DFT results

According to LDA, Li2TaNbO6 (R-3) has a theoretical bandgap of 2.71 eV.
At the HSE level, Cs2MnTe2 (Ibam) (-4.5% uniaxial strain along [010]) shows a theoretical bandgap of 2.65 eV.
At the HSE06@PBE level, HfZrO4 (P21/c) (+1.12% shear strain between [001] and [010]) shows a theoretical bandgap of 5.75 eV.
At the GGA-PBEsol level, HfTiO4 (I-4m2) (+2% uniaxial strain along [001], other dimensions held) shows a theoretical bandgap of 2.29 eV. Experiment gives HfTiO4 (orthorhombic, Pbcn) an optical gap of 3.42 eV (film, annealed, indirect allowed transition, XPS Hf:Ti 0.38:0.62, optical absorption).
At the HSE level, AgCuGa2Se4 (I-4) (at a pressure of 6 GPa) shows a theoretical bandgap of 1.55 eV.
At the HSE06@PBE level, cubic Rb2Se shows a theoretical bandgap of 2.64 eV.
At the GW (G0W0@PBE) level, cubic perovskite SrTiO3 ((110) biaxial strain, ε_∥ = +2.4%, ε_⊥ = 0) shows a theoretical bandgap of 3.07 eV. In the lab, unstrained SrTiO3 (Pm-3m) shows a band gap of 3.2 eV (powder, photoelectrochemical photocurrent spectrum).
According to r²SCAN, Fe3NiB2 (Cmcm) ((001) biaxial strain, ε = +1%) has a theoretical bandgap of 0.00 eV.